Computed values

PdZn2Zr3 (P4/mmm) was studied in PBEsol, where its average volume per atom equals 17.9 Å3/atom.

MoZr3O8 (C222) was studied in r2SCAN, where its average volume per atom equals 14.0 Å3/atom.

Within EAM (force field), Heusler AlPd2Ti is found to have an average volume per atom of 16.6 Å3/atom.

Ir2Ti2Y (I4/mmm) was studied in PBEsol, where its average volume per atom equals 18.8 Å3/atom.

GePt4Y (Pmma) was studied in PBEsol, where its average volume per atom equals 17.0 Å3/atom.

AgPd4 (Immm) was studied in EAM (force field), where its average volume per atom equals 15.1 Å3/atom.

When UCuPO (P4/nmm) is measured, the volume is 14.70 Å³/atom (153 K, diffraction). Within PBEsol, UCuPO (P4/nmm) is found to have an average volume per atom of 13.9 Å3/atom.

Within PBEsol, Sc3Hf2NbN6 (C2/m) is found to have an average volume per atom of 11.1 Å3/atom.